With r²SCAN, we obtain for Hf11Ru (Immm) (-2.4% biaxial strain in the (010) plane) a calculated bandgap of 0.00 eV.
With PBEsol+DMFT, we obtain for cubic V₃GaC (Pm-3m, No. 221) a highest long-lived on-site d-electron moment in the paramagnetic (PM) phase of 0.508 Bohr magnetons, an instantaneous d-shell moment (maximum over sites) of 1.900 Bohr magnetons and a mass enhancement m*/m of 1.496.
With HSE, we obtain for ZrIrSi (P21/m) (remark: doubtful: it includes the strain energy of another functional's geometry) a formation energy per atom of -1.25 eV/atom.
Calculations on trigonal PbAg₂C₂O₆ (P-3, No. 147) (on the lattice of CaAg2C2O6) with HSE06+BSE yield a binding energy E_bind of the lowest momentum-direct exciton of 0.725 eV, a photon energy of the first optically allowed exciton resonance of 3.541 eV and a refractive index at 589 nm including excitonic effects of 2.091.
Calculations on TaMo2O8 (P-3m1) with rev-vdW-DF2 yield a density of states N(E) averaged over approximately EF ± 0.4 eV of 0.285 states/eV per atom.
With r²SCAN, we obtain for tetragonal CrMnAl (I4mm, No. 107) a calculated bandgap of 0.00 eV.
Calculations on Hg2PoTe (P4/mmm) (+3% uniaxial strain along [110]) with HSE12 (remark: without LO-TO splitting) yield a maximum zone-center phonon frequency (no LO-TO splitting) of 105 cm⁻¹.
With r²SCAN, we obtain for trigonal ScLaAl₂O₆ (P-3m1, No. 164) a cell volume per atom of 11.8 Å³ per atom.
With GGA-PBEsol, we obtain for CaRuO4 (I41/amd) (-3% biaxial strain in the (001) plane, other dimensions held) (remark: doubtful) an effective mass of electrons of 3.01 m_e.
Experiment gives CrPt3 (Pm-3m) a net moment of 0.63 μB/atom (from the magnetisation, on an annealed alloy). With GGA-PBEsol, we obtain for L12 CrPt3 (Pm-3m) (+3% biaxial strain in the (110) plane) a net magnetic moment μ of 0.68 μ_B/atom.
Experimentally, unstrained YN (Fm-3m) has a smallest direct gap of 1.45 eV (powder, optical absorption edge). Calculations on rock-salt YN (Fm-3m) (+2.25% shear strain between [001] and [110]) with HSE yield a calculated lowest direct bandgap of 1.485 eV, a strain energy of 3.128 meV/atom and a shear component of the stress tensor of 3.064 GPa.
Calculations on Pb2Hf2ZrO8 (C2/m) with LDA (remark: doubtful: it includes the strain energy of another functional's geometry) yield a formation energy per atom of -3.02 eV/atom.
With CHGNet 0.3.0 (machine-learned potential), we obtain for monoclinic MgZnMo₂O₈ (P2, No. 3) a wavenumber of the lowest-lying optical phonon at the Brillouin zone centre (negative if imaginary) of 69.35 cm⁻¹.
With HISS, we obtain for MnNiGa (P63/mmc) a density of states N(E) averaged over approximately EF ± 0.2 eV of 0.241 states/eV per atom, a spin polarisation of the electronic states near the Fermi level of -15.79 % and a maximum site-projected spin moment of 4.128 Bohr magnetons.
Calculations on CuCo3Au3In3 (P3m1) with PET-OMat-S (machine-learned potential) yield a wavenumber of the lowest-lying optical phonon at the Brillouin zone centre (negative if imaginary) of 46.75 cm⁻¹.
In the lab, Ar (fcc, Fm-3m) at ambient pressure shows a bulk modulus of 2.67 GPa (low temperature). Calculations on cubic argon (Ar) (Fm-3m, No. 225) (at 4 GPa) with r²SCAN+D3(BJ) yield a bulk modulus of 25 GPa.